Simulation summary

| crystal | symmetry | system | theory | theoretical band-gap energy [eV] | experiment |
|---|---|---|---|---|---|
| In5GaP6 | #8 | on the lattice of In5GaAs6 | r²SCAN | 0.28 | - |
| luzonite-type Ga0.75Al0.25As | - | +2.4% biaxial strain in the (001) plane | HSE06+D3(BJ)-ATM | 1.26 | Ga0.75Al0.25As (alloy, F-43m): band gap 1.81 eV (film, 300 K, direct, reflectivity) |
| tetragonal SnTiO3 | P4mm | - | HSE | 1.99 | SnTiO3 (R-3): band gap 1.82 eV (powder, diffuse reflectance) |
| Ag3CdNiSe4 | #215 | spins ferromagnetic | LAK | 0.00 | - |
| Cd2OFCl | #67 | on the lattice of Pb2OFCl | HSE06@PBE | 2.35 | - |
| InGaAlN3 | #8 | +2.4% uniaxial strain along [100] | HSE06@PBE | 2.20 | - |
| Cr4NbN5 | #71 | - | GGA-PBEsol | 0.00 | - |
| orthorhombic CsAgCl2 | - | - | HSE | 3.83 | band gap 4.17 eV (powder, UV-vis absorption) |
| ordered Cs0.5K0.5Au | #123 | - | r²SCAN | 0.52 | - |
| GaTe | - | free-standing 2D crystal | GGA-PBE | 1.44 | - |
| GeSi2O6 | #21 | - | HSE06@PBE | 6.55 | - |
| ordered Ge0.3Si0.7 | #8 | - | PBE0@PBE | 1.68 | Ge0.3Si0.7 (alloy, amorphous): optical gap 1.55 eV (film, hydrogenated (a-Si1-xGex:H), glow discharge) |
| WHfSe2Te2 | #187 | - | rev-vdW-DF2 | 0.00 | - |
| PbSO3 | #11 | - | r²SCAN | 3.74 | - |
| MoAlB MAB phase | Cmcm | at 10 GPa | rev-vdW-DF2 | 0.00 | MoAlB (Cmcm) at ambient pressure: band gap 0 eV (metallic, no gap) |
| ZrSnS4 | - | free-standing 2D crystal, -0.5% biaxial strain in its plane | HSE06@PBE | 1.10 | - |